Simulation summary

[DFT-PBE] ScIn2AlN4 (P4mm), under uniaxial strain of +2.4% in the [110] direction: average volume per atom = 11.8 Å3/atom
[DFT (LDA)] K2ClBr (R-3m): average volume per atom = 30.2 Å3/atom
[DFT-PBE] SnSi3 (P-4m2), -1.5% biaxial strain in the (001) plane: average volume per atom = 23.4 Å3/atom
[DFT-PBE] TaTe4 (tantalum tetratelluride) (P4/mcc): average volume per atom = 30.5 Å3/atom; vs experiment: TaTe4 (P4cc): volume 28.89 Å³/atom (diffraction)
[PBE+U] CrSO4F (C2/c): average volume per atom = 12.2 Å3/atom
[DFT-PBEsol] BiRuO3 (R3m): average volume per atom = 12.6 Å3/atom
[DFT-PBE] InAlAsSb (Pmm2), (100) in-plane biaxial strain of +0.75%: average volume per atom = 30.0 Å3/atom
[DFT-PBE] ordered Ta0.5Nb0.5P (C2): average volume per atom = 15.9 Å3/atom
[rigid-ion Morse (force field)] GeSi2O6 (C2): average volume per atom = 13.7 Å3/atom
[PET-OMAD-S (machine-learned potential)] YTaO4 (yttrium orthotantalate) (C2/m), under uniaxial strain of -3% in the [100] direction: average volume per atom = 14.9 Å3/atom; vs experiment: unstrained YTaO4 (P2/c): volume 12.25 Å³/atom (diffraction)
[DFT-r2SCAN] rock-salt ZrN (Fm-3m): average volume per atom = 12.1 Å3/atom; vs experiment: volume 11.99 Å³/atom (diffraction)
[DFT-PBE] Heusler TiAlRu2 (Fm-3m): average volume per atom = 14.1 Å3/atom
[rev-vdW-DF2] Hf2ZrTi3N6 (Cm), (001) in-plane biaxial strain of +2%: average volume per atom = 11.0 Å3/atom
[PET-OMat-S (machine-learned potential)] ordered Sn0.4Si0.6 (Cm), (001) in-plane biaxial strain of -2%: average volume per atom = 25.3 Å3/atom
[SevenNet-0 (machine-learned potential)] Li2Pt4BiAsO8 (P4mm): average volume per atom = 13.2 Å3/atom
[EAM (force field)] FeCoPtNi (Pmmm), under uniaxial strain of -1% in the [010] direction: average volume per atom = 11.7 Å3/atom
[DFT-r2SCAN] NbW2TaSi5 (Cm): average volume per atom = 14.8 Å3/atom
[PET-MAD-S 1.6 (machine-learned potential)] Nb2AlC MAX phase (P63/mmc): average volume per atom = 14.5 Å3/atom
[PET-OMat-S+D3(BJ) (machine-learned potential)] HfSnSe4 (C2/m), +1.2% biaxial strain in the (100) plane: average volume per atom = 25.5 Å3/atom
[DFT-r2SCAN] rock-salt lead monoselenide: average volume per atom = 29.4 Å3/atom; vs experiment: volume 28.45 Å³/atom (120 K, diffraction)
[PET-OMat-S+D3(BJ) (machine-learned potential)] P4S5 (tetraphosphorus pentasulfide) (P21/m): average volume per atom = 22.1 Å3/atom; vs experiment: volume 23.20 Å³/atom (diffraction)
[PET-OMat-S (machine-learned potential)] HfCoSi (F-43m): average volume per atom = 16.1 Å3/atom
[MACE-MPA-0 (machine-learned potential)] RbYSn2O6 (I-42m): average volume per atom = 13.5 Å3/atom
[PBE+D3(BJ)] AlB2As3 (P-6m2), at a pressure of 4 GPa: average volume per atom = 16.3 Å3/atom
[DFT-PBE] HfNbO4 (P-4m2), under uniaxial strain of -2.4% in the [110] direction: average volume per atom = 10.9 Å3/atom
[SCC-DFTB (tight binding)] 4H-metallic silver (P63/mmc), starting from the P63/mmc structure: average volume per atom = 19.3 Å3/atom; vs experiment: volume 18.04 Å³/atom (diffraction)
[DFT-PBEsol] Na3InF6 (sodium hexafluoroindate) (Fm-3m), at a pressure of 20 GPa: average volume per atom = 11.9 Å3/atom
[DFT-PBEsol] Ti3SiO8 (C2/m), (001) in-plane biaxial strain of -1%: average volume per atom = 9.6 Å3/atom
[PET-OMAD-S (machine-learned potential)] ordered Sn0.25Ge0.5625Si0.1875 (P3m1), under uniaxial strain of +3% in the [0001] direction: average volume per atom = 25.4 Å3/atom
[DFT (LDA)] ordered PbS0.8Se0.2 (C2/m), (001) in-plane biaxial strain of +3%: average volume per atom = 26.5 Å3/atom
[SevenNet-l3i5+D3(BJ) (machine-learned potential)] orthorhombic tridymite (silicon(IV) oxide) (C2221), under uniaxial strain of +1.6% in the [100] direction: average volume per atom = 15.0 Å3/atom; vs experiment: unstrained SiO2 (C2221): volume 15.08 Å³/atom (diffraction)
[DFT-PBEsol] LiNbS3 (C2/m): average volume per atom = 18.9 Å3/atom